Heusler TiFe2Sn by PBEsol => volume 13.3 Å³/atom [experiment: volume = 13.96 Å³/atom (diffraction)]
hexagonal perovskite RbCoCl3 [P63/mmc] by PBEsol => volume 23.8 Å³/atom
BaCuO4 [P-1, No. 2] by HSE06 => volume 14.4 Å³/atom
Zr2PdAl2 [P4/mbm, No. 127] by EAM (force field) => volume 19.4 Å³/atom
Ca4Ir [I41/amd, No. 141] by PBEsol => volume 32.3 Å³/atom
ordered RhAl0.625Ga0.375 [P1, No. 1] by r2SCAN => volume 13.8 Å³/atom
Ti3Cu2 [I4/mmm, No. 139] by PET-MAD-S 1.6 (machine-learned potential) => volume 14.8 Å³/atom
PdPt2Ge4 [P2/m, No. 10] by MACE-MPA-0 (machine-learned potential) => volume 17.9 Å³/atom
Sr2MgS3 [P-3m1, No. 164] by HSE06 => volume 23.9 Å³/atom
ordered Cd0.6Zn0.4Se0.2Te0.8 [Cm, No. 8] by MACE-MPA-0 (machine-learned potential) => volume 32.6 Å³/atom
Ni5Si [P-62m] by SevenNet-0 (machine-learned potential) => volume 10.7 Å³/atom
Bi2Sb4SeTe8 [Cm, No. 8] by r2SCAN+D3(BJ) => volume 33.0 Å³/atom